First-principles data

r²SCAN predicts that ordered Cd0.5Zn0.5S0.5Se0.5 [#25] has a theoretical bandgap energy of 1.5 eV. In experiments on Cd0.5Zn0.5S0.5Se0.5 (wurtzite, P63mc), the band gap is 2.43 eV (film, 300 K, optical transmission).

DFT-LDA predicts that CdZnSn2O6 [R3] (+0.75% biaxial strain in the (10-10) plane) has a theoretical minimum direct energy gap of 1.367 eV.

GGA-PBEsol gives BrI5SiTl2 [#107] a heat of formation of -0.6 eV per atom.

GGA-PBEsol gives a sheet of NbMoS3Se (+0.5% biaxial strain in its plane) (remark: doubtful) a workfunction of 6.0 eV.